Computed values

formula; symmetry; system; functional; remark; result; measured
Zr2TiSiO8; Imm2; -; DFT-PBEsol; doubtful; effective mass of electrons 1.56 mₑ; -
zincblende SiGe; -; shear strain of +1.5% between the [001] and [110] directions; DFT-r2SCAN; -; calculated energy band gap 0.7 eV; Si0.5Ge0.5 (alloy, amorphous): optical gap = 1.45 eV (film, hydrogenated a-Si,Ge:H, about 50 at.% Ge, glow discharge, Tauc plot)
CdI2-type GeI2; -; biaxially strained by +1.5% in the (0001) plane; HISS; -; calculated energy band gap 2.8 eV; unstrained GeI2 (P-3m1): band gap = 2.59 eV (optical measurement)
Ag2Se; Pnma; -; PET-OMAD-S (machine-learned potential); -; mean atomic volume 19 Å3/atom; Ag2Se (P212121): volume = 19.80 Å³/atom (diffraction)
HfTiAu2; P4mm; P = 2.5 GPa; DFT-PBEsol; -; mean atomic volume 17 Å3/atom; -
SrMgAg2Zn2; P-3m1; -; PET-OMat-S (machine-learned potential); -; E_form -0.2 eV atom⁻¹; -
LiBaN; P42/mmc; -; DFT (LDA); -; mean atomic volume 20 Å3/atom; -
ZrSn2S3Se3; P3m1; (0001) plane strained biaxially by +1%, remaining dimensions unchanged; rVV10; -; "strain energy 2.112 meV atom⁻¹; average in-plane stress (tensile positive) 1.312 GPa"; -
GaAlSb2; P-4m2; -; DFT-HSE06; doubtful: it includes the strain energy of another functional's geometry; E_form -0.3 eV atom⁻¹; -
TiPtAuAg; I-4m2; -; DFT-HSE06; -; calculated energy band gap 0.0 eV; -
Ti6SeO5; P-62m; biaxially strained by +2% in the (10-10) plane; DFT-PBEsol; -; "strain energy 11.29 meV atom⁻¹; average in-plane stress (tensile positive) 8.320 GPa"; -
RbKCaH4; I4mm; shear strain of +5.4% between the [001] and [100] directions; revTPSS; -; calculated min. direct gap 3.880 eV; -